According to PBE+D3(BJ), ZnSiN$_{2}$ [P3m1] has a second-order elastic constant C$_{13}$ of 84.01 GPa, a second-order elastic constant C$_{33}$ of 398.8 GPa, a second-order elastic constant C$_{44}$ of 69.22 GPa, a Poisson's ratio from the Hill-averaged bulk and shear moduli of 0.277, a longitudinal wave speed c$_{L}$ in a polycrystal of 7.891 km/s and a transverse wave speed c$_{T}$ in a polycrystalline solid of 4.381 km/s.
According to DFT-PBEsol, BeCdSSe [P3m1] has a second-order elastic constant C$_{13}$ of 42.73 GPa, a second-order elastic constant C$_{33}$ of 160.6 GPa, a second-order elastic constant C$_{44}$ of 23.39 GPa, a Poisson's ratio from the Hill-averaged bulk and shear moduli of 0.323, a longitudinal wave speed c$_{L}$ in a polycrystal of 4.537 km/s and a transverse wave speed c$_{T}$ in a polycrystalline solid of 2.322 km/s.
At the AM05 level, NiAs-type PtSb [P6$_{3}$/mmc] shows a second-order elastic constant C$_{13}$ of 103.2 GPa, a second-order elastic constant C$_{33}$ of 250.2 GPa, a second-order elastic constant C$_{44}$ of 30.09 GPa, a Poisson's ratio from the Hill-averaged bulk and shear moduli of 0.396, a longitudinal wave speed c$_{L}$ in a polycrystal of 3.726 km/s and a transverse wave speed c$_{T}$ in a polycrystalline solid of 1.547 km/s.
At the DFT-PBEsol level, BPSe$_{4}$ [I$\bar{4}$] shows a second-order elastic constant C$_{13}$ of 28.43 GPa, a second-order elastic constant C$_{33}$ of 51.18 GPa, a second-order elastic constant C$_{44}$ of 33.73 GPa, a Poisson's ratio from the Hill-averaged bulk and shear moduli of 0.226, a longitudinal wave speed c$_{L}$ in a polycrystal of 3.593 km/s and a transverse wave speed c$_{T}$ in a polycrystalline solid of 2.139 km/s.
According to DFT-PBEsol, MgZn$_{2}$S$_{2}$Se [I$\bar{4}$m2] has a second-order elastic constant C$_{13}$ of 56.00 GPa, a second-order elastic constant C$_{33}$ of 88.31 GPa, a second-order elastic constant C$_{44}$ of 35.66 GPa, a Poisson's ratio from the Hill-averaged bulk and shear moduli of 0.328, a longitudinal wave speed c$_{L}$ in a polycrystal of 5.130 km/s and a transverse wave speed c$_{T}$ in a polycrystalline solid of 2.597 km/s.
At the DFT-PBEsol level, hexagonal NbB$_{2}$ (at 4 gigapascals) shows a second-order elastic constant C$_{13}$ of 209.0 GPa, a second-order elastic constant C$_{33}$ of 486.4 GPa, a second-order elastic constant C$_{44}$ of 251.7 GPa, a Poisson's ratio from the Hill-averaged bulk and shear moduli of 0.211, a longitudinal wave speed c$_{L}$ in a polycrystal of 9.399 km/s and a transverse wave speed c$_{T}$ in a polycrystalline solid of 5.691 km/s.
According to DFT-PBEsol, ZrNbC$_{2}$ [P$\bar{3}$m1] has a second-order elastic constant C$_{13}$ of 112.1 GPa, a second-order elastic constant C$_{33}$ of 621.9 GPa, a second-order elastic constant C$_{44}$ of 95.66 GPa, a free-carrier plasma energy averaged over all directions of 4.729 eV, a free-carrier plasma energy in the ab plane of 4.585 eV and a ħω_p,c of 5.004 eV.
At the DFT-PBEsol level, Li$_{2}$ZrN$_{2}$ [P$\bar{3}$m1] (ε$_{biax}$ = -0.8% in the (0001) plane) shows a second-order elastic constant C$_{13}$ of 60.65 GPa, a second-order elastic constant C$_{33}$ of 204.4 GPa, a second-order elastic constant C$_{44}$ of 109.8 GPa, a strain energy of 1.664 meV per atom, a ⟨σ$_{∥}$⟩ (tension positive) of -3.311 GPa and a Poisson's ratio from the Hill-averaged bulk and shear moduli of 0.171.
At the DFT-PBEsol level, CdZnTe2 [P-4m2] shows a second-order elastic constant C$_{13}$ of 37.98 GPa, a second-order elastic constant C$_{33}$ of 61.69 GPa, a second-order elastic constant C$_{44}$ of 24.67 GPa, a Poisson's ratio from the Hill-averaged bulk and shear moduli of 0.324, a longitudinal wave speed c$_{L}$ in a polycrystal of 3.466 km/s and a transverse wave speed c$_{T}$ in a polycrystalline solid of 1.770 km/s.
At the DFT-r2SCAN level, IrRhCu$_{2}$ [P3m1] shows a second-order elastic constant C$_{13}$ of 135.8 GPa, a second-order elastic constant C$_{33}$ of 361.5 GPa, a second-order elastic constant C$_{44}$ of 73.82 GPa, a free-carrier plasma energy averaged over all directions of 5.949 eV, a free-carrier plasma energy in the ab plane of 6.211 eV and a ħω_p,c of 5.387 eV.
According to DFT-PBE, w-BN [P6$_{3}$mc] has a second-order elastic constant C$_{13}$ of 58.71 GPa, a second-order elastic constant C$_{33}$ of 1015 GPa, a second-order elastic constant C$_{44}$ of 330.7 GPa, a Poisson's ratio from the Hill-averaged bulk and shear moduli of 0.118, a theoretical Vickers hardness (H$_{v}$, empirical model) of 57.86 GPa and a longitudinal wave speed c$_{L}$ in a polycrystal of 16.01 km/s. Measurements on it find a Knoop hardness of 3400 kgf/mm², or 33.34 GPa (wurtzite) and a longitudinal speed of sound of 16000 m/s (wurtzite, orientational average, inelastic X-ray scattering). Measurements on BN (cubic, F-43m) find a Poisson's ratio of 0.12.
According to DFT-PBEsol, BPS4 [I-4] has a second-order elastic constant C$_{13}$ of 36.26 GPa, a second-order elastic constant C$_{33}$ of 68.18 GPa, a second-order elastic constant C$_{44}$ of 45.94 GPa, a Poisson's ratio from the Hill-averaged bulk and shear moduli of 0.209, a longitudinal wave speed c$_{L}$ in a polycrystal of 5.504 km/s and a transverse wave speed c$_{T}$ in a polycrystalline solid of 3.340 km/s.
According to DFT-PBEsol, AlN (ε$_{biax}$ = +1% in the (0001) plane) has a second-order elastic constant C$_{13}$ of 102.9 GPa, a second-order elastic constant C$_{33}$ of 326.8 GPa, a second-order elastic constant C$_{44}$ of 115.6 GPa, a strain energy of 2.831 meV per atom, a ⟨σ$_{∥}$⟩ (tension positive) of 4.337 GPa and a Poisson's ratio from the Hill-averaged bulk and shear moduli of 0.241. Experimentally, unstrained AlN (hexagonal, P63mc) has a C44 of 118 GPa (single crystal, 298 K). Experimentally, unstrained AlN (wurtzite, P63mc) has a C13 of 99 GPa (298 K), a C33 of 395 GPa and a Poisson's ratio of 0.239.
At the DFT-PBEsol level, TiSi2C3 [I-4m2] (+3% biaxial strain in the (001) plane) shows a second-order elastic constant C$_{13}$ of 128.1 GPa, a second-order elastic constant C$_{33}$ of 261.1 GPa, a second-order elastic constant C$_{44}$ of 86.90 GPa, a strain energy of 19.50 meV per atom, a ⟨σ$_{∥}$⟩ (tension positive) of 9.061 GPa and a Poisson's ratio from the Hill-averaged bulk and shear moduli of 0.283.
According to DFT-PBEsol, AlB2-type ScB$_{2}$ (at 20 gigapascals) has a second-order elastic constant C$_{13}$ of 134.9 GPa, a second-order elastic constant C$_{33}$ of 484.6 GPa, a second-order elastic constant C$_{44}$ of 249.0 GPa, a Poisson's ratio from the Hill-averaged bulk and shear moduli of 0.156, a longitudinal wave speed c$_{L}$ in a polycrystal of 12.14 km/s and a transverse wave speed c$_{T}$ in a polycrystalline solid of 7.755 km/s.
At the DFT-PBEsol level, MoTaC$_{2}$ [R3m] shows a second-order elastic constant C$_{13}$ of 207.8 GPa, a second-order elastic constant C$_{33}$ of 301.3 GPa, a second-order elastic constant C$_{44}$ of 51.75 GPa, a free-carrier plasma energy averaged over all directions of 4.657 eV, a free-carrier plasma energy in the ab plane of 4.562 eV and a ħω_p,c of 4.841 eV.
According to DFT-PBEsol, InScN2 [R3m] has a second-order elastic constant C$_{13}$ of 90.55 GPa, a second-order elastic constant C$_{33}$ of 228.2 GPa, a second-order elastic constant C$_{44}$ of 35.02 GPa, a Poisson's ratio from the Hill-averaged bulk and shear moduli of 0.354, a longitudinal wave speed c$_{L}$ in a polycrystal of 6.201 km/s and a transverse wave speed c$_{T}$ in a polycrystalline solid of 2.946 km/s.
According to DFT-PBEsol, NaTiS$_{2}$ [R$\bar{3}$m] has a second-order elastic constant C$_{13}$ of 39.96 GPa, a second-order elastic constant C$_{33}$ of 111.4 GPa, a second-order elastic constant C$_{44}$ of 40.79 GPa, a Poisson's ratio from the Hill-averaged bulk and shear moduli of 0.242, a longitudinal wave speed c$_{L}$ in a polycrystal of 6.212 km/s and a transverse wave speed c$_{T}$ in a polycrystalline solid of 3.625 km/s.
According to DFT-PBEsol, InGaAl2N4 [P-42m] has a second-order elastic constant C$_{13}$ of 143.9 GPa, a second-order elastic constant C$_{33}$ of 244.1 GPa, a second-order elastic constant C$_{44}$ of 132.9 GPa, a Poisson's ratio from the Hill-averaged bulk and shear moduli of 0.280, a theoretical Vickers hardness (H$_{v}$, empirical model) of 14.01 GPa and a longitudinal wave speed c$_{L}$ in a polycrystal of 7.657 km/s.
At the DFT-PBEsol level, rutile SnO$_{2}$ shows a second-order elastic constant C$_{13}$ of 142.7 GPa, a second-order elastic constant C$_{33}$ of 402.5 GPa, a second-order elastic constant C$_{44}$ of 89.12 GPa and a Poisson's ratio from the Hill-averaged bulk and shear moduli of 0.300. Measurements on it find a C13 of 155.5 GPa (cassiterite (rutile structure), 298 K), a C33 of 449.6 GPa (single crystal), a C44 of 103.1 GPa (single crystal, 300 K) and a Poisson's ratio of 0.29 (298 K).
At the DFT-PBEsol level, D022 TiAl$_{3}$ (at 3 gigapascals) shows a second-order elastic constant C$_{13}$ of 56.75 GPa, a second-order elastic constant C$_{33}$ of 246.6 GPa, a second-order elastic constant C$_{44}$ of 106.1 GPa, a Poisson's ratio from the Hill-averaged bulk and shear moduli of 0.185, a longitudinal wave speed c$_{L}$ in a polycrystal of 8.506 km/s and a transverse wave speed c$_{T}$ in a polycrystalline solid of 5.288 km/s. Experiment gives TiAl3 (I4/mmm) at ambient pressure a Poisson's ratio of 0.18. Experiment gives TiAl3 (tetragonal, I4/mmm) at ambient pressure a C13 of 45.5 GPa (single crystal), a C33 of 217.5 GPa (single crystal) and a C44 of 92 GPa (single crystal).
According to DFT-PBEsol, ilmenite-type MgGeO3 [R-3] (at 4 GPa) has a second-order elastic constant C$_{13}$ of 101.1 GPa, a second-order elastic constant C$_{33}$ of 311.4 GPa, a second-order elastic constant C$_{44}$ of 93.71 GPa, a Poisson's ratio from the Hill-averaged bulk and shear moduli of 0.272, a longitudinal wave speed c$_{L}$ in a polycrystal of 8.178 km/s and a transverse wave speed c$_{T}$ in a polycrystalline solid of 4.578 km/s. In experiments on MgGeO3 (ilmenite structure, R-3) at ambient pressure, the longitudinal speed of sound is 7.97 km/s (polycrystal) and the transverse speed of sound is 4.21 km/s (polycrystal).
At the DFT-r2SCAN level, breithauptite (NiSb) [P6$_{3}$/mmc] shows a second-order elastic constant C$_{13}$ of 80.87 GPa, a second-order elastic constant C$_{33}$ of 196.6 GPa, a second-order elastic constant C$_{44}$ of 68.35 GPa, a free-carrier plasma energy averaged over all directions of 6.417 eV, a free-carrier plasma energy in the ab plane of 6.573 eV and a ħω_p,c of 6.094 eV.
At the PW91 level, YGaN$_{2}$ [P$\bar{4}$m2] shows a second-order elastic constant C$_{13}$ of 104.5 GPa, a second-order elastic constant C$_{33}$ of 157.1 GPa, a second-order elastic constant C$_{44}$ of 36.35 GPa, a Poisson's ratio from the Hill-averaged bulk and shear moduli of 0.365, a longitudinal wave speed c$_{L}$ in a polycrystal of 5.775 km/s and a transverse wave speed c$_{T}$ in a polycrystalline solid of 2.664 km/s.
According to DFT-PBEsol, KSnP [P63mc] has a second-order elastic constant C$_{13}$ of 15.83 GPa, a second-order elastic constant C$_{33}$ of 47.55 GPa, a second-order elastic constant C$_{44}$ of 17.04 GPa, a Poisson's ratio from the Hill-averaged bulk and shear moduli of 0.237, a longitudinal wave speed c$_{L}$ in a polycrystal of 4.006 km/s and a transverse wave speed c$_{T}$ in a polycrystalline solid of 2.353 km/s.
According to DFT-PBEsol, HfMoN [P3m1] has a second-order elastic constant C$_{13}$ of 150.5 GPa, a second-order elastic constant C$_{33}$ of 443.0 GPa, a second-order elastic constant C$_{44}$ of 102.5 GPa, a free-carrier plasma energy averaged over all directions of 4.582 eV, a free-carrier plasma energy in the ab plane of 4.468 eV and a ħω_p,c of 4.803 eV.
At the DFT-PBEsol level, RhCuAl2 [P4/mmm] shows a second-order elastic constant C$_{13}$ of 143.5 GPa, a second-order elastic constant C$_{33}$ of 205.3 GPa, a second-order elastic constant C$_{44}$ of 111.1 GPa, a free-carrier plasma energy averaged over all directions of 6.044 eV, a free-carrier plasma energy in the ab plane of 5.479 eV and a ħω_p,c of 7.039 eV.
According to DFT-PBEsol, TiWRuAg [P4mm] has a second-order elastic constant C$_{13}$ of 168.2 GPa, a second-order elastic constant C$_{33}$ of 171.4 GPa, a second-order elastic constant C$_{44}$ of 114.9 GPa, a free-carrier plasma energy averaged over all directions of 3.543 eV, a free-carrier plasma energy in the ab plane of 4.070 eV and a ħω_p,c of 2.129 eV.
According to DFT-PBEsol, ScGaN$_{2}$ [P3m1] has a second-order elastic constant C$_{13}$ of 119.6 GPa, a second-order elastic constant C$_{33}$ of 192.8 GPa, a second-order elastic constant C$_{44}$ of 54.17 GPa, a Poisson's ratio from the Hill-averaged bulk and shear moduli of 0.336, a longitudinal wave speed c$_{L}$ in a polycrystal of 7.111 km/s and a transverse wave speed c$_{T}$ in a polycrystalline solid of 3.537 km/s.
According to DFT-PBEsol, hexagonal ZnS (at 5 gigapascals) has a second-order elastic constant C$_{13}$ of 67.61 GPa, a second-order elastic constant C$_{33}$ of 173.4 GPa, a second-order elastic constant C$_{44}$ of 26.75 GPa, a Poisson's ratio from the Hill-averaged bulk and shear moduli of 0.352, a longitudinal wave speed c$_{L}$ in a polycrystal of 5.676 km/s and a transverse wave speed c$_{T}$ in a polycrystalline solid of 2.709 km/s. In experiments on ZnS (F-43m) at ambient pressure, the transverse speed of sound is 2.78 km/s (from the shear modulus and density). In experiments on ZnS (P63mc) at ambient pressure, the C33 is 140.8 GPa, the C44 is 28.6 GPa and the Poisson's ratio is 0.31 (single crystal). In experiments on ZnS (phase not stated) at ambient pressure, the longitudinal speed of sound is 5.47 km/s. In experiments on ZnS (wurtzite (2H), P63mc) at ambient pressure, the C13 is 45 GPa (single crystal, 298 K).
At the DFT-PBEsol level, hexagonal Li3Sb [P63/mmc] shows a second-order elastic constant C$_{13}$ of 1.75 GPa, a second-order elastic constant C$_{33}$ of 76.53 GPa, a second-order elastic constant C$_{44}$ of 16.35 GPa, a Poisson's ratio from the Hill-averaged bulk and shear moduli of 0.172, a longitudinal wave speed c$_{L}$ in a polycrystal of 4.539 km/s and a transverse wave speed c$_{T}$ in a polycrystalline solid of 2.856 km/s.
At the DFT-PBEsol level, YScN$_{2}$ [P3m1] shows a second-order elastic constant C$_{13}$ of 96.89 GPa, a second-order elastic constant C$_{33}$ of 201.8 GPa, a second-order elastic constant C$_{44}$ of 104.9 GPa, a Poisson's ratio from the Hill-averaged bulk and shear moduli of 0.339, a longitudinal wave speed c$_{L}$ in a polycrystal of 6.865 km/s and a transverse wave speed c$_{T}$ in a polycrystalline solid of 3.386 km/s.